## CuRh<sub>2</sub>(101) slab (space group I4/mcm), film 3.7 angstroms in thickness
GGA-PBE results
surface formation energy: 1.53 J/m^2

## zincblende gallium phosphide(110) slab, film 9.7 angstroms in thickness
HSE06@PBE results
IP: 5.77 eV
measured: ionisation energy 6.01 eV ((110) face)

## Al<sub>7</sub>Cu (space group P2/m), neutral antisite Cu on the Al sublattice (site 5 of 5), 32-atom supercell, Cu-rich conditions
GGA-PBEsol results
E<sub>form</sub>: -0.25 eV

## bct Si (space group I4/mmm)
MACE-MPA-0 (machine-learned potential) results
volume per atom: 21.5 A^3/atom
measured: Si (Fd-3m): volume 20.02 Å³/atom (298 K, diffraction)

## PdPtSi<sub>2</sub>(100) slab (space group Pmn2<sub>1</sub>), film 5.3 angstroms in thickness
LDA results
D(E) averaged from about 0.2 eV below to about 0.2 eV above E<sub>F</sub>: 0.430 states/eV per atom

## rhombohedral bismuth(0001) slab (space group R-3m), film 3.9 angstroms in thickness
r²SCAN results
conduction band minimum below the vacuum level: 4.10 eV

## In<sub>3</sub>P<sub>2</sub>As (space group I-4m2)
GGA-PBE results
calculated energy of the lowest unoccupied state relative to the highest occupied state: 0.077 eV

## V<sub>2</sub>ScK<sub>2</sub>CsO<sub>8</sub> (space group P-3m1)
GGA-PBE results
mixing energy relative to Cs<sub>3</sub>ScV<sub>2</sub>O<sub>8</sub> and K<sub>3</sub>ScV<sub>2</sub>O<sub>8</sub> in the P-3m1 structure: -20.22 meV per atom

## cubic zinc telluride(110) slab, film 17.2 angstroms in thickness
HSE results
calculated band-gap energy: 2.55 eV
measured: bulk ZnTe (cubic, F-43m): band gap 2.26 eV (300 K)

## MoZrS<sub>4</sub> (space group P-6m2), Se-for-S substitution (next to 3 Mo), 1/16 substitution
PBE+D3(BJ) results
substitution energy: 0.28 eV

## BiLiSeTe(100) slab (space group Pmn2<sub>1</sub>), film 4.5 angstroms in thickness
LDA results
conduction band minimum below the vacuum level: 3.90 eV

## K<sub>2</sub>RbCsSe<sub>6</sub> (space group Cm)
PET-OMat-S+D3(BJ) (machine-learned potential) results
Hill shear modulus: 8.83 GPa
VRH Young's modulus: 22.55 GPa
max. Γ phonon freq. (computed cell): 240.8 cm-1
mixing energy relative to RbKSe<sub>3</sub> and CsKSe<sub>3</sub> in the P1 structure: -4.981 meV per atom
Poisson's ratio (Hill): 0.277
v<sub>L</sub> (polycrystal): 2.695 km/s

## wurtzite aluminum nitride (space group P6<sub>3</sub>mc), Se-for-N substitution, +0.75% biaxial strain in the (0001) plane, 1/18 doping
rSCAN results
remark: doubtful: it includes the strain energy of another functional's geometry
substitution energy: 6.42 eV

## ZrTiN2I2 (space group Pmm2), Se substituting for I (3-fold site), 1 in 8
PBE+D3(BJ) results
substitution energy: 1.65 eV

## TiNi2Al3 (space group P-3m1), (10-10) surface, 7.2 Å film
GGA-PBE results
electron work function: 4.21 eV

## AlIn<sub>2</sub>N<sub>3</sub> (space group P3m1), neutral N-site vacancy (site 6 of 6), relative to the pure elements, supercell of 36 atoms
r²SCAN results
E<sub>form</sub>: 3.94 eV

## SnGeSi4N8 (space group Pm), neutral Sn-on-Si antisite (site 3 of 4), 28-atom cell, from the pure elements
PBE+D3 results
remark: doubtful: it includes the strain energy of another functional's geometry
E<sub>form</sub>: 3.78 eV

## zinc aluminum selenide (space group I-4)
r²SCAN results
remark: doubtful
reciprocal of the direction-averaged inverse hole effective mass: 0.467 m_e

## AlGa<sub>4</sub>InP<sub>6</sub> (space group P3m1)
PBE0 results
calculated widest DOS gap near the Fermi level E<sub>F</sub>: 2.551 eV
calculated energy of the lowest unoccupied state relative to the highest occupied state: 2.551 eV

## TiO2 (space group Pnma), (001) surface, 18.0 Å film
GGA-PBEsol results
surface formation energy: 0.80 J/m^2
measured: TiO2 (rutile, P42/mnm): mean surface energy 2.2 J/m² (anhydrous surface)

## famatinite-type Cu<sub>3</sub>AsSe<sub>4</sub>, Sb-for-As substitution, 1/4 substitution
GGA-PBEsol results
substitution energy: -0.20 eV

## distrontium cuprate (space group Immm), Y-for-Sr substitution, 10% Y doping
GGA-PBE results
D(E) averaged from about 0.4 eV below to about 0.4 eV above E<sub>F</sub>: 0.181 states/eV per atom

## AlScPAs(100) slab (space group Pmn2<sub>1</sub>), film 6.1 angstroms in thickness
GGA-PBE results
calculated minimum direct band gap: 0.880 eV

## rocksalt sodium bromide(110) slab (space group Fm-3m), film 4.2 angstroms in thickness
AM05 results
IP: 6.01 eV